Computed values

The (110) surface plane of MgTi2Mo (P4/mmm) (4.5 Å film) was studied in GGA-PBEsol, where its workfunction equals 4.14 eV.
As measured, Cs2Li2TiO4 (P-1) has a = 5.826 Å (powder, Guinier-Simon X-ray diffraction, on the paper's own axes). Cs2Li2TiO4 (P-1) was studied in r²SCAN, where its unit cell dimension a equals 5.796 Å, its b lattice parameter equals 5.904 Å and its c-axis length equals 9.384 Å.